SrN2 in I4/mmm
functional: r2SCAN meta-GGA
bulk modulus K: 75 GPa
measured: bulk modulus = 78 GPa (298 K, synchrotron powder XRD in a diamond-anvil cell)

BiTh3Te2 in P-3m1
functional: PBEsol with the coupling to phonons
Sommerfeld constant γ: 9.65 mJ/(mol K²)

Cu$_2$ZnSiSeS$_3$ in Cm
functional: HSE06 hybrid DFT
atomic volume: 19.0 Å^3/atom

InAlSb$_2$ in I$\bar{4}$2d, temperature: 300, grain: 30
functional: r2SCAN+rVV10
lattice thermal conductivity along [001] at 300 K obtained by solving the BTE with r2SCAN force constants: 13.52 W/m-K

tetragonal perovskite PbVO$_3$
functional: r2SCANh
atomic volume: 13.6 Å^3/atom
measured: volume = 13.53 Å³/atom (300 K, diffraction)

Zr$_3$InN in Pm$\bar{3}$m
functional: DFT (PBEsol)
atomic volume: 17.8 Å^3/atom

Y$_4$BiTiTe$_4$ in I4/m, wavelength: 633, thickness: 10
functional: r2SCAN, for the best-conducting or the mean polarisation
remark: above a zero of ε1 at 1.67 eV that is too damped to count
lowest plasmon excitation energy (polarization-averaged or polarized along the best-conducting direction): 15.82 eV

Cs$_2$SnBr$_2$F$_2$ in Pnma
functional: DD-r2SCANH with spin-orbit coupling
excess of the smallest direct bandgap over the fundamental bandgap at the DD-r2SCANH level: 0.00 eV

super-Cmcm InSb
functional: r2SCAN+rVV10
modulus of elasticity in shear: 21 GPa
Young's modulus of elasticity: 55 GPa
measured: InSb (F-43m): shear modulus = 22.1 GPa (isotropic average of measured elastic constants); InSb (zincblende, F-43m): Young's modulus = 61.9 GPa (isotropic polycrystal average)

La$_4$YbSi$_3$O$_{13}$ in P6$_3$, temperature: 300
functional: HSE06 hybrid DFT
phonon thermal conductivity κ$_{ph}$ at 300 K in the best heat-conducting direction, calculated with HSE06: 1.69 W/m-K
isotropic average of κ$_l$ at 300 K in the absence of isotopic disorder (HSE06 Boltzmann transport calculation): 1.44 W/m-K
Γ$_{4ph}$/Γ$_{total}$ of heat-carrying modes (300 K, BTE, HSE06): 19.9 %
HSE06 BTE mean free path Λ$_{50}$ at 50% thermal conductivity accumulation at 300 K: 16.7 nm
κ$_L$ along a at 300 K (HSE06, BTE): 1.30 W/m-K
b-axis lattice thermal conductivity at 300 K (HSE06, phonon BTE): 1.30 W/m-K

OsIr$_2$ZnGa$_2$Ge$_2$ in Pnn2
functional: r2SCAN meta-GGA
formation energy: -0.28 eV/atom

chalcopyrite AgInTe$_2$
functional: AMSET without the carriers' screening of phonons (r2SCAN's bands fitted to HSE06's, with spin-orbit coupling)
p-type carrier mobility at 300 K computed with AMSET: 110 cm2/V·s
(S²σ)_max for hole doping (AMSET, T = 300 K): 9.2 μW/(cm K²)
Seebeck coefficient calculated with AMSET at 300 K and a hole concentration of 10¹⁹ cm⁻³: 250 μV/K
p-type zT_max at 300 K for an assumed κ$_{lat}$: 0.22
hole drift mobility along the second-best axis at T = 300 K from AMSET: 97 cm2/V·s
polar optical phonon scattering rate of holes in the pure crystal at 300 K: 32.0 per ps
measured: hole mobility = 100 cm²/(V s)

LiMg$_4$Pd$_4$GeSb$_3$ in R3m
functional: DFT (PBEsol)
volumetric mass density: 6.57 g cm⁻³
ΔE vs. competing phases: 26 meV/atom
density of states at the Fermi level: 0.38 per eV per atom

UMgAsN in P4/nmm
functional: HSE06 hybrid DFT
computed E$_g$ (direct): 0.61 eV

FeC$_2$ in P$\bar{6}$m2
functional: r2SCAN meta-GGA
formation energy: 0.74 eV/atom

Pd$_5$Cu$_5$B$_2$ in F$\bar{4}$3m
functional: r2SCAN meta-GGA
volumetric mass density: 9.93 g cm⁻³
ΔE vs. competing phases: 27 meV/atom
cohesion energy: 4.51 eV/atom
density of states at the Fermi level: 0.28 per eV per atom

HgNiO2 in R-3m, double counting: following, kelvin: 600
functional: r2SCAN+DMFT at 600 K
spectral weight on magnetic ions normalised to the total at the poorer edge of the DMFT energy gap, assigned 0 if there is no gap or a broad band sets it: 8 %

TiNi$_4$H in Cmmm
functional: r2SCAN meta-GGA
modulus of elasticity in shear: 98 GPa
Young's modulus of elasticity: 254 GPa

Sc23VO32 in P4/mmm, wavelength: 633, thickness: 10
functional: r2SCAN meta-GGA
plasma energy (minimum over polarisation directions): 3.62 eV
E$_p$,mid/E$_p$,max of the three principal plasma energies: 1
photon-energy span of the optically clear window above the lowest-lying plasmon mode: 0.01 eV
spectral reflectance at 633 nm: 47 %
−Re(ε)/Im(ε) at a wavelength of 633 nm: 0.77
L*: 48

Mg7SiN6 in Ibam, (112) surface
functional: r2SCAN meta-GGA
ionization energy: 3.49 eV

cation-ordered rock-salt Li$_3$NbO$_4$
functional: r2SCAN+rVV10
volumetric mass density: 4.03 g cm⁻³
ΔE vs. competing phases: -39 meV/atom
cohesion energy: 5.54 eV/atom

NaCoRh$_2$O$_5$ in Cmcm
functional: r2SCAN+U with the gap of HSE06, with independent particles
film k at 365 nm: 0.93
film RI at 365 nm: 3.04

Cs3KRe2N6 in Aem2
functional: r2SCAN meta-GGA
volumetric mass density: 5.35 g cm⁻³
ΔE vs. competing phases: 9 meV/atom
cohesion energy: 4.37 eV/atom

Hf$_2$Ta$_2$C$_2$AsP in Pm
functional: HSE06, intrinsic part, bands filled at 300 K
σ$_{SH}$ (HSE06): -901 ħ/e S/cm